Simulation summary

Compound; Space group; System; Method; Average volume per atom [Å3/atom]; experimental value
Cd₃MoN₄; Pmn2₁, no. 31; -; HISS; 14.9; -
NiCuTe; F4̄3m, no. 216; -; r2SCAN+rVV10; 16.3; -
Ta2WTi2C5; P3m1; -; optPBE-vdW; 11.2; -
Fr₂AgYBr₂Cl₄; I4/mmm, no. 139; -; r2SCAN; 32.9; -
Sc3CuZn3Si2; P-62m; -; r2SCAN+SOC; 16.1; -
GaSc2AlN4; Pmmm; -; SevenNet-0 (machine-learned potential); 10.4; -
CoHgC4N4Se3S; P1; -; MACE-MPA-0 (machine-learned potential); 23.5; -
MgMo2O4; Fd-3m; at 9 GPa; r2SCAN; 10.6; -
Ga₃AlP₃N; R3m, no. 160; -; HISS+SOC; 17.5; -
Ca₃S₂Se; Immm, no. 71; -; PET-OMAD-S (machine-learned potential); 23.3; -
MgZnCdO3; P1; -; HSE06; 13.2; -
CaCoOS; Cmc2₁, no. 36; -; PBEsol; 15.6; -
Ca₆Mg₃AgAu₂; Cmmm, no. 65; -; AM05; 26.8; -
NiWF₆; R3̄, no. 148; -; HSE06; 13.7; -
Mg₃CdS₄; P4̄3m, no. 215; uniaxial [001] strain of -1.5%; PET-OMAD-S (machine-learned potential); 23.0; -
CsAcTeSe; R3m; -; MACE-MPA-0 (machine-learned potential); 43.7; -
Ta₃W₂Mo; P2/m, no. 10; -; HISS; 16.7; -
V₆Mo₃MnCr₂; Cmmm, no. 65; -; PBEsol; 12.9; -
α-quartz SiO₂; P3₂21, no. 154; uniaxial [0001] strain of +1%; PET-OMat-S+D3(BJ) (machine-learned potential); 12.7; unstrained SiO2 (P3221): volume 12.55 Å³/atom (diffraction)
Mg₃Ti₂; R3̄m, no. 166; -; r2SCAN; 20.0; -
Hf₃ZrCN₃; Pm3̄m, no. 221; under biaxial strain of +1.6% in the (110) plane; PET-OMat-S (machine-learned potential); 12.3; -
Al2PAs; P-4m2; at 2 GPa; PBEsol; 21.2; -
Rb₂Mg₃SiAs₄; C222, no. 21; -; PET-OMat-S (machine-learned potential); 27.9; -
α-Sn; Fd-3m; -3% uniaxial strain along [110]; r2SCAN; 34.9; unstrained Sn (Fd-3m): volume 34.19 Å³/atom (diffraction)
Li2SnO3; Cmmm; -1.2% uniaxial strain along [100]; rigid-ion Morse (force field); 10.4; -
GaAlBP₃; Imm2, no. 44; -; r2SCAN; 17.3; -
Rb₂In₂PbSn; P4mm, no. 99; -; MACE-MPA-0 (machine-learned potential); 38.2; -
La₃Fe₂Au₂; C2/m, no. 12; -; PET-OMat-S (machine-learned potential); 24.1; -
Y₄NO₃; Pm3̄m, no. 221; -; OFR2; 13.7; -
SrCoO6Br; P312; +1% uniaxial strain along [0001]; r2SCAN; 12.5; -
ZrPtZn; Cmcm, no. 63; -; vdW-DF2; 18.9; -
α-PbO2-type GeO₂; -; under biaxial strain of -1.5% in the (001) plane; rigid-ion Morse (force field); 9.2; unstrained GeO2 (P42/mnm): volume 9.26 Å³/atom (diffraction)